First-principles data

Calculations on Re4V (space group Fmmm) with GGA-PBE yield a ρ_calc of 17.98 g/cm^3, a mean nearest-neighbour (NN) spacing of 2.626 Å, a unit-cell parameter a of 3.034 Å, a lattice parameter b of 4.435 Å, a unit-cell parameter c of 21.85 Å and a first-shell ⟨d⟩ at the Re site of 2.792 Å.

Calculations on AlGa2LuS6 (space group R3) with GGA-PBEsol yield a volume of 19.1 Å³ per atom.

Calculations on ordered SbTeCl0.5I0.5 (space group P3m1) with PBE+D3(BJ) yield an electron effective mass of 0.19 m_e.

With GGA-PBEsol, we obtain for Au2Ba3 (space group R-3) (pressurized to 1 GPa) a volumetric strain of -3.852 %.

Calculations on MnFeP2 (space group Pmn21) with GGA-PBEsol yield a density of states within about 0.4 eV of the Fermi energy of 0.686 states/eV per atom, a spin polarization around the Fermi energy of -31.13 % and a maximum site-projected spin moment of 0.722 Bohr magnetons.

Calculations on CrLi3Cs2O4 (space group Ibam) with r²SCAN yield a magnetization M of 0.30 Bohr magnetons per atom.

Calculations on calcite-type InBO3 (space group R-3c) with AM05 yield a volume of 10.7 Å³ per atom. Measurements on it find a volume of 10.36 Å³/atom (296 K, diffraction).

Calculations on MoW2Nb (space group Pmmm) (-1.5% equibiaxial strain in (001)) with GGA-PBE (remark: doubtful) yield an E(ε) − E(0) of 10.47 meV atom⁻¹.

With GGA-PBE, we obtain for YAlO3 (space group R3m) a volume of 10.5 Å³ per atom. As measured, YAlO3 (P63/mmc) has a volume of 12.34 Å³/atom (diffraction).

With SevenNet-0 (machine-learned potential), we obtain for ZnSiO3 (space group Ibam) (initial symmetry C2/c) a volume of 14.4 Å³ per atom. In experiments on ZnSiO3 (C2/c), the volume is 11.05 Å³/atom (diffraction).

With r²SCAN, we obtain for Ge2Sc2Se5 (space group P-3m1) (on the lattice of Ge2Ga2Se5) a theoretical minimum direct band gap of 0.955 eV.

With GGA-PBEsol, we obtain for AlB2-type HfB2 (uniaxially strained by -3% along [0001]) a mean ε_trans of 0.635 %.

With r²SCAN, we obtain for ordered Ga0.5In0.5As0.25Sb0.75 (space group Pm) (remark: doubtful: it includes the strain energy of another functional's geometry) a heat of formation of -0.21 eV/atom.

With r2SCAN+D3(BJ), we obtain for Sn2Pt2S7Se (space group Cm) an electron effective mass of 0.52 m_e.

With GGA-PBEsol, we obtain for FeMnBi2O6 (space group R3) (+2% equibiaxial strain in (0001)) a magnetization M of 0.70 Bohr magnetons per atom.

Calculations on Al2GaScO6 (space group R3) (+1.2% equibiaxial strain in (10-10)) with CHGNet 0.3.0 (machine-learned potential) yield a volume of 10.0 Å³ per atom.

Calculations on cubic Pb2CoTeO6 (+2% equibiaxial strain in (001)) with PET-OMat-S (machine-learned potential) (remark: not the ground state) yield an E(ε) − E(0) of 4.590 meV atom⁻¹ and a mean in-plane stress (negative in compression) of 2.832 GPa.

Calculations on Fe2AsBr (space group P-6m2) (FM) with optB88-vdW yield a density of states within about 0.4 eV of the Fermi energy of 0.944 states/eV per atom, a spin polarization around the Fermi energy of -50.55 % and a maximum site-projected spin moment of 1.807 Bohr magnetons.

With r²SCAN, we obtain for ordered W0.375Mo0.625N (space group Cm) (+1% equibiaxial strain in (001)) a volume of 10.3 Å³ per atom.

Calculations on AlB3N4 (space group Amm2) with HSE yield a theoretical bandgap energy of 3.97 eV.

Calculations on Hf2LaNaO6 (space group P4/mmm) with optB88-vdW yield a theoretical minimum direct band gap of 3.692 eV.

With GGA-PBE, we obtain for In3AsSb2 (space group Imm2) (uniaxial [100] strain of +1.5%, laterally clamped) a mean nearest-neighbour (NN) spacing of 2.762 Å, a minimum distance from In to its nearest neighbors of 2.693 Å and a first-shell In bond distance (max.) of 2.883 Å.

Calculations on Pd3Eu2P5 (space group Ibam) with PBE+U yield a unit-cell parameter a of 9.858 Å, a lattice parameter b of 11.66 Å and a unit-cell parameter c of 6.317 Å.

Calculations on ordered BiSbSe1.5Te1.5 (space group R3m) with DFT-LDA yield a heat of formation of -0.24 eV/atom.